Simulation summary

Within r²SCANh, rock-salt LaTe (Fm-3m) is found to have a mean atomic volume of 34.0 Å3/atom. Measurements on it find a volume of 32.91 Å³/atom (diffraction).